Formula  Symmetry  Case  Functional  Remark  Result  expt.
Na₂LiTi₃C₃  Cmcm  nonmagnetic calculation  r2SCAN  -  computed bandgap 0.0 eV  -
(170) HgBe₄Te₅ surface  C222  -  r2SCAN+rVV10  -  surface formation energy 0.5 J/m^2  -
Li₃AgIn₄S₈  P4̄  -  r2SCAN  -  computed bandgap 2.0 eV  -
CrTaO4  Cmmm  -  r2SCAN+U  -  computed bandgap 1.4 eV  CrTaO4 (alloy, P42/mnm): band gap = 2.82 eV (UV-vis diffuse reflectance)
LiBC  Cmce  -  r2SCAN  -  formation energy from the elements -0.2 eV per atom  -
Cu3TaSe2S2  F-43m  (100) surface  r2SCAN  may be polar  surface formation energy 0.6 J/m^2  -
2H-VSe2  P63/mmc  -  r2SCAN+D4  -  computed direct band gap 0.61 eV  -
Pd2GeSi  P21/m  -  r2SCAN  -  crystal density 8.41 g/cm^3; energy relative to competing phases 45 meV atom⁻¹; cohesive energy (E_coh) 4.65 eV per atom; DOS at EF 0.25 per eV per atom  -
TiNi₁₄Si  Amm2  -  r2SCAN  the magnetic order is undecided  net magnetization 0.0 μ_B/atom  -
AgAl₃As₂Te₂  P4̄m2  -  r2SCAN+rVV10  -  crystal density 4.69 g/cm^3; energy relative to competing phases 32 meV atom⁻¹; cohesive energy (E_coh) 3.66 eV per atom  -
TaNb2O6  P-421m  -  r2SCAN  -  formation energy from the elements -2.8 eV per atom  -
(102) Mg₃Rh₂Cu₂CdSb₄ surface  P4̄m2  -  r2SCAN+rVV10  -  surface formation energy 1.2 J/m^2  -
Pb₆Nb₅Se₁₆  Cm  nonmagnetic calculation  r2SCAN+rVV10  -  crystal density 7.36 g/cm^3; cohesive energy (E_coh) 4.38 eV per atom; DOS at EF 0.661 per eV per atom  -
LiVB₃  R3̄m  -  r2SCAN  -  computed bandgap 0.0 eV  -
Mg₃Be₄Te₇  P3m1  -  r2SCAN+rVV10  -  formation energy from the elements -0.6 eV per atom  -
CsRu(CN)3  Fm-3m  no spin  r2SCAN  -  volume 18 Å³ per atom  -
Sc₂NbSi₂  P4/mbm  -  r2SCAN  -  volume 18 Å³ per atom  -
(110) CsMo₂O₄F₅ surface  C2/c  -  HSE06, as a correction to r2SCAN+rVV10  -  ionization energy (HSE06) 8.76 eV; E_vac − E_CBM (HSE06, most stable face) 3.88 eV  -
Cu₂ScGaO₄  P3̄m1  -  HSE06  -  net magnetization 0.0 μ_B/atom  -
(110) magnesium indium oxide surface  P4₁22  -  r2SCAN  -  surface formation energy 1.1 J/m^2  -
TiTa2  P42/mnm  -  r2SCAN  -  crystal density 12.80 g/cm^3; energy relative to competing phases 49 meV atom⁻¹; cohesive energy (E_coh) 6.82 eV per atom; DOS at EF 1.06 per eV per atom  -
TlV3O9  C2/c  -  r2SCAN  -  modulus of rigidity (G) 15 GPa; Young's modulus (Y) 37 GPa  -
FeAl₃₁O₄₈  P1  -  r2SCAN  -  bulk modulus 255 GPa  -
karrooite (MgTi2O5)  Cmcm  -  r2SCANh  -  computed direct band gap 4.24 eV; crystal density 3.69 g/cm^3; energy relative to competing phases -2 meV atom⁻¹  band gap = 3.6 eV (298 K), density = 3.66 g/cm³ (theoretical full density)
silver telluride  Fd3̄m  -  r2SCAN+rVV10  -  net magnetization 0.0 μ_B/atom  -
barium hexafluorogermanate  R3̄m  -  PBE0  -  volume 14 Å³ per atom  volume = 13.63 Å³/atom (diffraction)
Ba₂NdCu₃O₆  P4/mmm  -  r2SCAN  4f moments left out  net magnetization 0.0 μ_B/atom  -
Cs₂NaTaTe₄  P1̄  -  r2SCAN+rVV10  -  bulk modulus 11 GPa  -
(0001) CsGdO₂ surface  P6₃/mmc  -  r2SCAN+rVV10  -  E_vac − E_VBM 1.9 eV  -
AgAu₂Sc₃O₆  C2/m  -  r2SCAN  -  formation energy from the elements -2.5 eV per atom  -
Ca3Bi2Sc3S4  P-3m1  (01-13) surface  r2SCAN  -  surface formation energy 0.6 J/m^2  -
Zn₂Al₂S₅  P2₁  point defect P_S  the study of a defect (r2SCAN, along one configuration coordinate)  -  room-temperature linewidth of the acceptor emission band 0.44 eV; Huang-Rhys factor of the defect 15.4  -